Simulation summary

compound & symmetry & case & experimental value & method & remark & result \\
\hline
Ge4RuP4 & No. 1 & -1.5% strain applied along the [100] axis & - & B3LYP & - & calculated E_gap 2.42 eV \\
RbKNaAgF6 & No. 216 & - & - & HSE06 & - & calculated E_gap 0.00 eV \\
ordered In0.5Al0.5N & No. 29 & - & In0.5Al0.5N (alloy, wurtzite, P63mc): optical gap 2.56 eV (film, sputtered on sapphire, degenerate n-type 10^20-10^21 cm-3, Burstein-Moss shifted) & PBEsol & - & calculated minimum direct band gap 1.550 eV \\
BeMg3TeS3 & No. 38 & - & - & PET-OMAD-S+D3(BJ) (machine-learned potential) & - & arithmetic mean of the Voigt and Reuss shear moduli 18.58 GPa; E_Hill 50.40 GPa; ν (Hill average) 0.356; polycrystalline P-wave velocity 5.350 km s⁻¹; speed of sound (shear waves, polycrystal) 2.527 km s⁻¹; Debye characteristic temperature from elastic data 303.0 K \\
VFe2Sn3 & Cmmm & - & - & PBEsol+DMFT & - & largest screened d-shell local moment in the paramagnetic phase 1.823 μ_B; largest instantaneous d-shell moment m_inst 2.321 μ_B \\
CClF3 & Cmc21 & at 3 GPa & - & M06 & - & calculated E_gap 9.16 eV \\
CrGaB2O6 & No. 148 & - & - & PBEsol & doubtful & hole effective mass (harmonic mean over directions) 3.911 m_0 \\
HfN & P-62m & +1.5% biaxial strain in the (0001) plane & - & PBEsol & - & near-Fermi-level density of states (DOS, window half-width ≈ 0.2 eV) 0.638 states/eV per atom; strain energy per atom 7.745 meV per atom; average in-plane normal stress (+ tensile, − compressive) 6.942 GPa \\
Au3BrI2 & Imm2 & - & - & PET-OMAD-S (machine-learned potential) & - & formation energy 0.03 eV/atom \\
CsHI2 & I4/mcm & -1% uniaxial strain along [100] & - & HSE06 & - & calculated minimum direct band gap 4.831 eV; hole effective mass (harmonic mean over directions) 1.176 m_0; strain energy per atom 0.121 meV per atom; uniaxial normal stress (compression negative) -0.088 GPa \\
intermetallic Zr2Ta3Cr & No. 166 & - & - & WC & - & near-Fermi-level density of states (DOS, window half-width ≈ 0.2 eV) 1.535 states/eV per atom \\
Ba3SrFe2S9 (barium strontium iron sulfide) & No. 156 & - & - & TM & not the ground state & calculated E_gap 0.00 eV \\
C14H24Ge2 & No. 12 & - & - & r2SCAN+rVV10 & - & cell volume per atom 9.7 Å3/atom \\
C4H5N3O5 & No. 2 & - & - & rVV10 & doubtful & hole effective mass (harmonic mean over directions) 3.529 m_0 \\
In2Ga2PAsSb2 & No. 38 & constrained to the Al2In2PAsSb2 lattice & - & PBEsol & - & calculated E_gap 0.00 eV \\
intermetallic Co4PdMn & No. 8 & - & - & HSE06 & - & near-Fermi-level density of states (DOS, window half-width ≈ 0.2 eV) 0.248 states/eV per atom; DOS spin polarization near EF -12.55 %; maximum local spin moment 3.722 μ_B \\
intermetallic Fe7Co3 & No. 156 & - & - & MACE-MPA-0 (machine-learned potential) & without LO-TO splitting & highest optical phonon frequency at Γ 192 cm^-1 \\
intermetallic Co2Pt2Cu & No. 44 & - & - & r²SCAN & - & near-Fermi-level density of states (DOS, window half-width ≈ 0.2 eV) 0.802 states/eV per atom; DOS spin polarization near EF -61.59 %; maximum local spin moment 2.020 μ_B \\
uranium antimonide (USb) & No. 221 & - & USb (Fm-3m): ordered moment 2.85 μB (for U) & PBEsol & - & C12 75.62 GPa; C44 32.95 GPa; maximum local spin moment 2.329 μ_B; ν (Hill average) 0.353; polycrystalline P-wave velocity 3.332 km s⁻¹; speed of sound (shear waves, polycrystal) 1.588 km s⁻¹ \\
GeRuSi & No. 62 & - & - & PET-OMat-S (machine-learned potential) & - & cell volume per atom 15.0 Å3/atom \\
InAlPBi & No. 156 & - & - & r²SCAN & - & C44 21.61 GPa; ν (Hill average) 0.282; polycrystalline P-wave velocity 4.056 km s⁻¹; speed of sound (shear waves, polycrystal) 2.236 km s⁻¹; Debye characteristic temperature from elastic data 242.3 K \\
YFeC2 (yttrium iron carbide) & No. 129 & - & - & PET-OMat-S (machine-learned potential) & without LO-TO splitting & highest optical phonon frequency at Γ 1083 cm^-1 \\
Pb2Sn2STe3 & No. 99 & - & - & r²SCAN & - & cell volume per atom 32.5 Å3/atom \\
Ga2Al5Sb7 (gallium aluminum antimonide) & No. 160 & (0001) plane strained biaxially by +1% & - & SevenNet-l3i5 (machine-learned potential) & - & cell volume per atom 30.5 Å3/atom \\
Cs3KAg2Sb2 (cesium potassium silver antimonide) & No. 6 & - & - & DD-r2SCANH & - & calculated E_gap 2.10 eV \\
Mn5B2 (manganese boride) & No. 15 & - & - & PBEsol & - & bulk modulus 272 GPa \\
intermetallic Nb2Mo5Co & No. 47 & - & - & PET-OMat-S (machine-learned potential) & - & arithmetic mean of the Voigt and Reuss shear moduli 82.56 GPa; E_Hill 219.6 GPa; ν (Hill average) 0.330; polycrystalline P-wave velocity 5.846 km s⁻¹; speed of sound (shear waves, polycrystal) 2.945 km s⁻¹; Debye characteristic temperature from elastic data 391.8 K \\
LaCdSbS & No. 166 & - & - & PBEsol & - & hole effective mass (harmonic mean over directions) 0.412 m_0 \\
Y6SiC2I6 & C2/m & - & - & r2SCAN+D3(BJ) & - & lattice parameter a 6.882 Å; unit-cell edge length b 11.92 Å; lattice constant c 10.76 Å; ρ 5.189 g/cm³; average nearest-neighbor distance 2.791 Å; lattice parameter β (conventional cell) 102.3 deg \\
Sr2W3O8 (strontium tungsten oxide) & No. 12 & - & - & vdW-DF-cx & - & calculated E_gap 0.00 eV \\
intermetallic PtCuGaIn & No. 216 & - & - & r²SCAN & - & formation energy -0.22 eV/atom \\
Pt2Se3 & R-3m & - & - & rev-vdW-DF2 & - & cell volume per atom 20.2 Å3/atom \\